Calculated properties

Task: estimate the PET-OMat-S (machine-learned potential) result for W$_{3}$Se$_{4}$ (P6$_{3}$/m).
Answer: shear modulus (Hill average) 40.46 GPa, Young's modulus (Hill average) 100.9 GPa, elastic constant C11 110.7 GPa, elastic constant C12 28.37 GPa, elastic constant C13 46.77 GPa and elastic constant C33 141.9 GPa

Q: What does LDA give for Y$_{2}$CoNi$_{4}$Si$_{3}$ (P-4m2) (at 4 GPa)?
A: The density of states within about 0.2 eV of the Fermi level is 0.861 states/eV per atom, the spin polarisation near the Fermi level is -20.26 % and the largest spin moment on one atom is 1.216 μB.

Task: estimate the PBEsol+DMFT result for MgLaNi2As2 (P-3m1).
Answer: largest lasting moment of a d shell in the paramagnet 0.073 μB, largest instantaneous moment of a d shell 0.940 μB and mass enhancement of the quasiparticles 1.255

Q: What does v2-sregTM give for Sc2MnCuSn4 (Amm2)?
A: The density of states within about 0.2 eV of the Fermi level is 0.484 states/eV per atom, the spin polarisation near the Fermi level is 10.60 % and the largest spin moment on one atom is 2.659 μB.

Task: estimate the r²SCAN result for Pd5AuAgIn5 (Cm) (-0.5% biaxial strain in the (100) plane).
Answer: longest distance from Pd to its first shell of neighbours 2.865 Å and strain normal to the (100) plane 0.412 %

Q: What does PBEsol give for In$_{3}$Al$_{2}$Sb$_{3}$As$_{2}$ (Cm)?
A: The formation energy is -0.15 eV/atom.

Task: estimate the HSE06 result for cubic LaAlO3 (Pm-3m).
Answer: volume 10.8 Å³/atom
As measured, it has a volume of 11.08 Å³/atom (diffraction).

Task: estimate the HSE06 result for FrMnAs (P4/nmm).
Answer: calculated band gap 0.38 eV

Q: What does r²SCAN give for Rb2Ag2ZrSe4 (C222) (at 2 GPa) (remark: doubtful)?
A: The mean electron effective mass is 0.41 m_e.

Q: What does r²SCAN give for Mg2RhAl3 (R-3m)?
A: The volume is 16.6 Å³/atom.

Task: estimate the r²SCAN result for Sr$_{2}$CuPBi (P2$_{1}$/m).
Answer: volume 29.9 Å³/atom

Task: estimate the SevenNet-0 (machine-learned potential) result for Mo12IrRh3 (Fm-3).
Answer: lowest optical phonon at the zone centre (negative if imaginary) 90.39 cm⁻¹

Task: estimate the MACE-MPA-0 (machine-learned potential) result for Zr$_{5}$C$_{4}$ (R-3m) (remark: without LO-TO splitting).
Answer: highest zone-center phonon frequency 632 cm-1

Task: estimate the HSE06 result for Ag2CdSiSeTe3 (Cm) (P1 order with 50% unlike pairs) (remark: doubtful: the differences between the cells may be largely numerical noise or rounding).
Answer: calculated band gap 1.11 eV

Task: estimate the rVV10 result for C4Cl3CoO4Si (R3) (-0.75% uniaxial strain along [11-20]).
Answer: mean electron effective mass 3.50 m_e

Task: estimate the mBEEF result for scandium bismuthide (Pm-3m).
Answer: density of states within about 0.2 eV of the Fermi level 1.388 states/eV per atom